Calculated properties

Calculations on barium manganese arsenide (space group I4/mmm) with PBE+D3 yield a compressional wave velocity vp of 4.01 km/s, a speed of sound (shear) of 2.35 km/s and a Debye temperature of 279 K. When BaMn2As2 (I4/mmm) is measured, the Debye temperature is 246 K (tetragonal ThCr2Si2-type, calorimetric, low-temperature heat capacity).
Calculations on δ-tungsten carbide with BLYP yield a compressional wave velocity vp of 6.78 km/s, a speed of sound (shear) of 4.11 km/s and a Debye temperature of 608 K. Experiment gives it a longitudinal speed of sound of 7060 m/s (ceramic, hot-pressed armor-grade), a transverse speed of sound of 3.98 km/s and a Debye temperature of 493 K (hexagonal, calorimetric, computed per mole of metal atoms, not per mole of all atoms, low-temperature specific heat).